DFT results

IrV3O9 (C2/c) by DFT-r2SCAN → D$_{calc}$ 4.07 g/cc, E$_{hull}$ (compound itself excluded from the hull) 3 meV atom⁻¹, atomization energy per atom 5.76 eV/atom
orthorhombic Nb$_{2}$PS$_{10}$ (P2$_{1}$2$_{1}$2) by DFT-HSE06 → in-plane ⟨m$_{h}$*⟩ (HSE06) 1.86 m0
MgZrN2 (P3m1) by DFT-r2SCAN → electronic dielectric permittivity ε$_{el}$ (r2SCAN meta-GGA) 6.80
monoclinic SrB$_{2}$S$_{4}$(010) surface (P2$_{1}$/c) by DFT-r2SCAN → IP 5.89 eV
hexagonal InTaHf$_{2}$C$_{2}$ (P6$_{3}$/mmc) by DFT-r2SCAN → r2SCAN plasma frequency 3.75 eV, r2SCAN resistivity of a square wire of width 8 nm at room temperature 35.0 μΩ-cm, phonon-limited electrical resistivity at 77 K from the Ziman formula 2.57 μΩ-cm, Drude relaxation time at room temperature (r2SCAN) 19.8 fs, temperature coefficient of the phonon-limited resistivity at room temperature in r2SCAN 0.395 % per K, ratio of the largest to the smallest principal resistivity calculated with r2SCAN 1.79
orthorhombic Au$_{4}$CaGe$_{2}$ (Cmmm) by DFT-r2SCAN → enthalpy of formation -0.34 eV/atom
ilmenite-type SnZnO$_{3}$ (R$\bar{3}$) by r²SCANh → enthalpy of formation -1.73 eV/atom
monoclinic Zn$_{3}$TeSe$_{2}$ (Cc), gap: own, wavelength: 589, thickness: 500 by r²SCAN with independent particles and r²SCANh's gap → spread in the absorption edge across light polarizations 0.07 eV, absorption coefficient at 589 nm 0.00 per μm, photovoltaic efficiency limit for an absorber thickness of 500 nm 14.6 %, high-frequency dielectric constant ε$_{∞}$ in the independent-particle approximation 6.51
rhombohedral Zn$_{7}$Ta$_{6}$(01$\bar{1}$8) surface (R$\bar{3}$m) by DFT-r2SCAN → γ$_{surf}$ 2.47 J/m2
orthorhombic Ta$_{3}$O$_{8}$ (Pmma) by r²SCANh (remark: the magnetic order is undecided) → magnetic moment per atom 0.09 μ_B/atom
tetragonal PdF$_{2}$ by DFT-r2SCAN → enthalpy of formation -1.41 eV/atom; vs experiment: formation enthalpy -495 kJ/mol (at 298 K, by solution calorimetry)
SrCo2(PO4)2 (P-3), gap: own, wavelength: 589, thickness: 500 by r²SCAN+U → theoretical blueshift of the optical absorption onset from the electronic band gap 0.08 eV, theoretical Kane energy at the minimum direct band gap 0.03 eV, refractive index at 589 nm 1.68, birefringence value (Δn) at λ = 589 nm 0.012